PBEsol run on tantalum pentoxide [No. 12], -2% (100) biaxial strain finished: energy relative to the unstrained structure = 6.034 meV atom⁻¹, half-trace of the in-plane stress tensor (compression negative) = -2.723 GPa
optPBE-vdW run on La2Pd2PAsO2 [P4mm] finished: enthalpy of formation = -2.0 eV/atom
rev-vdW-DF2 run on SbNO [Cc], +1% biaxial strain in the (001) plane, other dimensions held (remark: doubtful: it relaxed to a cell whose proportions differ from the given one's by over 8%) finished: lowest zone-center optical phonon frequency (negative if imaginary) = 139.5 cm^-1
WC run on SrLuCuSe3 [Cmcm] finished: computed band gap Eg = 1.1 eV
PBEsol run on GaS [Pnnm] (remark: doubtful) finished: unit-cell edge length a = 4.557 angstrom
PET-OMAD-S (machine-learned potential) run on wurtzite cadmium telluride finished: cell volume per atom = 34 Å³ per atom [experiment: CdTe (F-43m): volume = 34.01 Å³/atom (diffraction)]
HLE17 run on ordered Sn0.25Si0.75 [No. 187] finished: DOS within ~0.2 eV of EF = 0.026 states/eV per atom
r2SCAN run on Co2Ge2Ni [No. 160], pressure: 12 GPa finished: cell volume per atom = 11 Å³ per atom
r2SCAN run on Se3Ta2 [No. 11], -2.4% (100) biaxial strain (remark: without LO-TO splitting) finished: ω_max(Γ) = 292 cm^-1
r2SCAN run on Ba2CuIr [No. 160], +1.5% (0001) biaxial strain finished: cell volume per atom = 36 Å³ per atom
DD-r2SCANH run on N6Zn [No. 14], +0.75% axial strain in the [010] direction finished: computed smallest valence-to-conduction band gap at the same k-point = 7.017 eV
PBEsol run on ordered Mg0.75Hg0.25S [No. 215] finished: cell volume per atom = 23 Å³ per atom
r2SCAN+rVV10 run on Ni4TeS3 [Pm], +1.5% uniaxial strain along [100] finished: DOS within ~0.2 eV of EF = 0.703 states/eV per atom, energy relative to the unstrained structure = 1.131 meV atom⁻¹, tension-positive uniaxial stress = 1.299 GPa
PBEsol run on Hf2NiSn3 [R-3m] finished: lowest zone-center optical phonon frequency (negative if imaginary) = -54.18 cm^-1
r2SCAN run on alpha-Sr2VO4 [I4/mmm] finished: DOS within ~0.2 eV of EF = 0.281 states/eV per atom, degree of spin polarisation around EF = 96.90 %, max. atomic spin moment ms = 0.857 Bohr magnetons
r2SCAN+SOC run on YbPdAg4 [F-43m], on the lattice of YbPdCu4 finished: computed band gap Eg = 0.0 eV